| compound | symmetry | case | theory | remark | result | experiment |
|---|---|---|---|---|---|---|
| Na2InSbI6 | R3 | - | r²SCAN | - | frequency of the lowest Γ-point optical mode (negative values denote imaginary frequencies) 30.49 cm^-1 | - |
| Ba3MgCd2O6 | C2 | - | WC | - | ΔHf -2.21 eV atom⁻¹ | - |
| Ca2ReNi2 | C2/m | on the lattice of Ca2MnNi2 | GGA-PBEsol | - | near-Fermi-level density of states (DOS, window half-width ≈ 0.4 eV) 0.919 states/eV per atom; ω_max(Γ) of the simulation cell 248.7 cm^-1 | - |
| Zn4Si | Cmmm | - | WC | - | computed energy band gap 0.00 eV | - |
| ordered Hg0.5Zn0.5S | Pmn21 | - | GGA-PBEsol | without LO-TO splitting | highest-frequency Γ mode without LO–TO splitting 319 cm^-1 | - |
| InGa3Te3Se | P3m1 | -0.75% biaxial strain in the (0001) plane | DSH | - | computed minimum direct band gap 1.735 eV | - |
| K2Ag2ThS4 | C2/m | -0.8% uniaxial strain along [100] | HSE | - | frequency of the lowest Γ-point optical mode (negative values denote imaginary frequencies) 57.84 cm^-1 | - |
| AlB3As4 | R3m | at 8 GPa | HSE | - | computed energy band gap 0.31 eV | - |
| OsGaCl6 | R-3m | - | PET-OMat-S (machine-learned potential) | not the ground state | elastic stiffness coefficient c44 1.28 GPa; ω_max(Γ) of the simulation cell 329.2 cm^-1; νH 0.246 | - |
| trigonal Se | P3121 | - | MACE-MPA-0+D3(BJ) (machine-learned potential) | without LO-TO splitting | highest-frequency Γ mode without LO–TO splitting 205 cm^-1 | highest zone-centre phonon 237 cm⁻¹ (Raman-active A1 mode) |
| W2CuAl5 | P4/mmm | - | PET-OMAD-S (machine-learned potential) | - | ΔHf -0.13 eV atom⁻¹ | - |
| orthorhombic SnSe | Pnma | +2.25% shear strain between [010] and [100] | r2SCAN+rVV10 | doubtful: the cell may not be fully relaxed | computed energy band gap 0.88 eV | unstrained SnSe (orthorhombic, Pnma): band gap 0.9 eV |